Task: estimate the r²SCAN+SOC result for Au₂Ta (space group P6₃/mmc, No. 194) (on the lattice of TaRh2).
Answer: mean density of states in a window of roughly ±0.2 eV centred on EF 0.538 states/eV per atom

Task: estimate the DFT-r2SCAN result for Mo₄RuNb₃ (space group P4/mmm, No. 123).
Answer: cell volume per atom 16 A^3/atom

Q: What does PET-OMAD-S (machine-learned potential) give for Ca4SSe3 (space group P4/mmm)?
A: The average κL at 300 K is 11.34 W/(m·K), the κL perpendicular to c at 300 K is 12.22 W/(m·K), the lattice contribution to the c-axis thermal conductivity at 300 K is 9.576 W/(m·K) and the mean κ_lat of the monoisotopic crystal at T = 300 K is 11.91 W/(m·K).

Task: estimate the DFT-r2SCAN result for AlAgCd₂Te₄ (space group I4̄2m, No. 121).
Answer: E_f -0.5 eV atom⁻¹

Q: What does r²SCAN+rVV10 give for CdZnHfSc (space group P4mm, No. 99)?
A: The mean density of states in a window of roughly ±0.2 eV centred on EF is 0.706 states/eV per atom and the mean Fermi velocity ⟨vF⟩ is 2.875 10⁵ m/s.

Task: estimate the DFT-PBEsol result for Al₄NiAg₃ (space group P4/mmm, No. 123).
Answer: computed E_gap 0.0 eV

Task: estimate the PET-MAD-S 1.6 (machine-learned potential) result for Pd₂LaBaP₂ (space group P3̄m1, No. 164) (at 3 GPa).
Answer: cell volume per atom 22 A^3/atom

Task: estimate the DFT-r2SCAN result for Nb₂TiC₂ (space group Immm, No. 71).
Answer: electrical resistivity at 300 K 24 μΩ cm

Q: What does DFT-PBEsol give for HfZrTa2Si2 (space group I4mm) (remark: without LO-TO splitting)?
A: The maximum zone-center phonon frequency (no LO-TO splitting) is 363 cm^-1.

Task: estimate the DFT-r2SCAN result for AgAu₃ (space group Fmmm, No. 69).
Answer: mean density of states in a window of roughly ±0.4 eV centred on EF 0.272 states/eV per atom

Q: What does DFT-PBEsol give for Ga₂NiRhBa (space group I4̄m2, No. 119)?
A: The mean density of states in a window of roughly ±0.2 eV centred on EF is 0.393 states/eV per atom, the Hill shear modulus is 30.13 GPa, the VRH Young's modulus is 77.42 GPa, the single-crystal elastic constant C11 is 102.2 GPa, the single-crystal elastic constant C12 is 61.54 GPa and the single-crystal elastic constant C13 is 45.91 GPa.

Task: estimate the DFT-HSE06 result for Cs3TaS2Se2 (space group Fmm2) (+1% biaxial strain in the (001) plane).
Answer: cell volume per atom 41 A^3/atom

Q: What does GLLB-SC give for ZnCN₂ (space group R3̄m, No. 166)?
A: The computed E_gap is 3.6 eV.
When ZnCN2 (I-42d) is measured, the band gap is 4.32 eV (indirect gap).

Q: What does MACE-MPA-0 (machine-learned potential) give for half-Heusler HfIrAs (space group F-43m)?
A: The Hill shear modulus is 57.40 GPa, the VRH Young's modulus is 155.9 GPa, the single-crystal elastic constant C11 is 256.1 GPa, the single-crystal elastic constant C12 is 146.5 GPa, the single-crystal elastic constant C44 is 59.20 GPa and the Poisson's ratio νH in the Hill approximation is 0.358.

Q: What does DFT-PBEsol give for PtPd5 (space group P-6m2)?
A: The single-crystal elastic constant C33 is 314.9 GPa, the single-crystal elastic constant C44 is 33.80 GPa, the Drude ħω_p (rms average over x, y and z) is 6.137 eV, the Drude ħω_p (ab-plane component) is 6.433 eV, the free-carrier plasma energy in the c direction is 5.499 eV and the direction-averaged resistivity scaling figure of merit (ρ0λ) is 4.484 10⁻¹⁶ Ω m².

Q: What does DFT-r2SCAN give for Bi₂Ti₄Sb₅As (space group Amm2, No. 38)?
A: The a is 5.841 angstrom, the unit-cell edge length b is 9.478 angstrom, the cell parameter along the c axis is 9.424 angstrom, the crystal density is 8.231 g/cm³, the mean NN distance is 2.871 angstrom and the shortest bond length from Bi to its first coordination sphere is 2.830 angstrom.

Task: estimate the DFT-PBEsol result for ZnAuPd (space group I4mm, No. 107) (remark: without LO-TO splitting).
Answer: maximum zone-center phonon frequency (no LO-TO splitting) 203 cm^-1

Q: What does DFT-HSE06 give for Pt₅Mo (space group Cmmm, No. 65)?
A: The mean density of states in a window of roughly ±0.2 eV centred on EF is 0.720 states/eV per atom.

Q: What does DFT (LDA) give for TlLi₂AsO₄ (space group I4̄2m, No. 121) (remark: doubtful: it includes the strain energy of another functional's geometry)?
A: The E_f is -1.8 eV atom⁻¹.

Task: estimate the DFT-PBEsol result for SnNiPd₂ (space group Fm3̄m, No. 225).
Answer: cell volume per atom 15 A^3/atom

Task: estimate the MS0 result for HfV3N4 (space group Pmm2) (on the lattice of HfNb3N4).
Answer: net spin moment 0.4 μB per atom

Task: estimate the EAM (force field) result for MoTa₂Zr (space group P4/mmm, No. 123) (remark: doubtful: it relaxed to a cell whose proportions differ from the given one's by over 8%).
Answer: Hill shear modulus 62.74 GPa, VRH Young's modulus 168.3 GPa, single-crystal elastic constant C11 226.6 GPa, single-crystal elastic constant C12 157.3 GPa, single-crystal elastic constant C13 148.1 GPa and single-crystal elastic constant C33 234.1 GPa

Q: What does PET-OMAD-S (machine-learned potential) give for YIn3Cu4O8 (space group R-3m)?
A: The bulk modulus B0 is 128 GPa.

Task: estimate the vdW-DF3-opt2 result for TiZrNb₂N₄ (space group P3m1, No. 156).
Answer: E_f -1.6 eV atom⁻¹

Task: estimate the PET-OMat-S (machine-learned potential) result for HfAuZn2 (space group F-43m).
Answer: cell volume per atom 17 A^3/atom

Q: What does PET-OMAD-S (machine-learned potential) give for Sc2RuNi (space group Fm-3m)?
A: The longitudinal acoustic velocity (polycrystalline average) is 5.403 km s⁻¹, the shear sound speed (polycrystalline) is 2.741 km s⁻¹ and the θD from the mean sound velocity is 367.0 K.

Task: estimate the r²SCANh result for CsCl₂ (space group I4/mmm, No. 139) (-0.5% uniaxial strain along [100]).
Answer: computed E_gap 3.3 eV

Q: What does DFT-HSE06 give for Si (space group Ia3̄, No. 206) (at 1.5 GPa)?
A: The cell volume per atom is 18 A^3/atom.
Measurements on Si (Ia-3) at ambient pressure find a volume of 18.26 Å³/atom (diffraction).

Task: estimate the rMS-RPBEl result for LuGeS (space group P4/nmm).
Answer: mean density of states in a window of roughly ±0.2 eV centred on EF 0.283 states/eV per atom

Q: What does rev-vdW-DF2 give for ZnNbI₄ (space group C2/m, No. 12) (remark: doubtful: it includes the strain energy of another functional's geometry)?
A: The E_f is -0.6 eV atom⁻¹.

Task: estimate the MS-PBEl result for Bi₂HfBa (space group R3̄m, No. 166) (-1% biaxial strain in the (0001) plane).
Answer: computed E_gap 0.0 eV

Q: What does DFT-r2SCAN give for Cd₂TlLiF₄Cl₂ (space group I4mm, No. 107) (at 1 GPa)?
A: The crystal density is 4.861 g/cm³, the mean NN distance is 2.231 angstrom and the average Li-site bond length (4 nearest neighbors) is 1.964 angstrom.